Relaxed structures from a DFT study of Sb on Ga's site in GaN (P63mc)

They can include metastable forms and reference structures, such as a clean host or a free molecule. Learned potentials proposed many of the starting structures, and made any amorphous part.

A periodic cell (Ga35N36Sb), relaxed in r2SCAN with forces of up to 0.11 eV/Å left:
72
Lattice="9.5516 0 0 4.7758 8.2719 0 0 0 10.3689" pbc="T T T"
Ga 4.784 4.603 0
Ga 7.957 4.599 0.004
Ga 11.158 4.599 0.004
Sb 9.521 1.727 0.082
N 3.189 1.842 1.945
N 6.387 1.839 1.934
N 4.785 4.604 1.947
N 6.378 7.377 1.949
N 9.558 7.357 1.946
N 12.742 7.379 1.935
N 7.977 4.603 1.955
N 11.149 4.607 1.953
N 9.584 1.892 2.435
Ga 4.788 0.924 2.577
Ga 3.19 3.684 2.588
Ga 6.38 3.682 2.582
Ga 4.782 6.449 2.577
Ga 7.965 6.444 2.587
Ga 11.155 6.448 2.583
Ga 1.641 0.915 2.686
Ga 7.951 0.922 2.666
Ga 9.566 3.756 2.704
N 4.785 0.921 4.522
N 3.195 3.687 4.537
N 6.378 3.689 4.531
N 4.788 6.439 4.526
N 7.969 6.441 4.536
N 11.151 6.441 4.53
N 1.649 0.901 4.622
N 7.934 0.906 4.604
N 9.562 3.747 4.64
Ga 9.567 1.853 5.106
Ga 3.222 1.854 5.189
Ga 6.353 1.855 5.171
Ga 4.786 4.604 5.175
Ga 7.951 4.62 5.205
Ga 11.173 4.621 5.205
Ga 6.38 7.337 5.191
Ga 12.742 7.336 5.173
Ga 9.561 7.359 5.174
N 9.549 1.824 7.098
N 3.207 1.854 7.125
N 6.336 1.859 7.102
N 4.779 4.595 7.131
N 7.949 4.597 7.149
N 11.159 4.594 7.147
N 6.371 7.323 7.129
N 9.554 7.35 7.13
N 12.738 7.31 7.106
Ga 7.924 0.898 7.641
Ga 1.612 0.909 7.674
Ga 9.554 3.665 7.709
Ga 4.778 0.916 7.77
Ga 3.194 3.677 7.778
Ga 6.363 3.675 7.773
Ga 4.777 6.428 7.77
Ga 7.966 6.431 7.78
Ga 11.143 6.429 7.776
N 7.777 0.829 9.547
N 1.728 0.868 9.607
N 4.769 0.906 9.719
N 3.195 3.681 9.732
N 6.37 3.677 9.728
N 9.56 3.706 9.675
N 4.779 6.44 9.726
N 7.972 6.42 9.731
N 11.128 6.412 9.725
Ga 6.334 1.833 10.344
Ga 12.712 7.333 10.343
Ga 3.222 1.844 10.361
Ga 6.389 7.338 10.361
Ga 9.555 7.35 10.367
